Simulation summary

[r2SCAN meta-GGA] CeCoNiAs2 (P4/nmm), -2.4% uniaxial strain parallel to [110]: V/N = 16 Å^3/atom
[LAK] Rb2GeBr2I2 (I4/mmm): V/N = 40 Å^3/atom
[GFN1-xTB (tight binding)] Ga8As7Sb (I-42m): V/N = 25 Å^3/atom
[r2SCAN meta-GGA] HfZrAg (P4/mmm): V/N = 21 Å^3/atom
[MS-B86bl] Ag8CuIn3 (P3m1): V/N = 19 Å^3/atom
[r2SCAN meta-GGA] ZrHfSi (I4/mmm): V/N = 19 Å^3/atom
[HSE06 hybrid DFT] PuRh3 (Pm-3m) (remark: doubtful: the cells may be in different spin or electronic states, so their differences needn't come from the stated change): V/N = 16 Å^3/atom; vs experiment: volume 16.51 Å³/atom (diffraction)
[DFT (PBEsol)] Nb3Ni2Si3Ge (Cm): V/N = 14 Å^3/atom
[DFT-LDA] Ta2WGe2 (P4/mbm): V/N = 16 Å^3/atom
[PET-OMat-S (machine-learned potential)] Hf4NiGaN2 (P-6m2): V/N = 15 Å^3/atom
[BEEF-vdW] NbNi4 (R-3m): V/N = 13 Å^3/atom
[MACE-MPA-0 (machine-learned potential)] MgVO3 (Cmcm), +1.6% biaxial strain in the (100) plane: V/N = 15 Å^3/atom; vs experiment: unstrained MgVO3 (Cmmm): volume 13.88 Å³/atom (diffraction)
[DFT (PBEsol)] UPt2Sn (P6_3/mmc), under biaxial strain of +2.4% in the (0001) plane: V/N = 21 Å^3/atom
[MACE-MPA-0 (machine-learned potential)] Co4Fe3Ni (P-4m2), at 12 GPa: V/N = 11 Å^3/atom
[SevenNet-l3i5 (machine-learned potential)] Sr3MnFeO7 (Cmmm): V/N = 13 Å^3/atom
[DFT-LDA] Ge2SeTe (P2_1/m): V/N = 23 Å^3/atom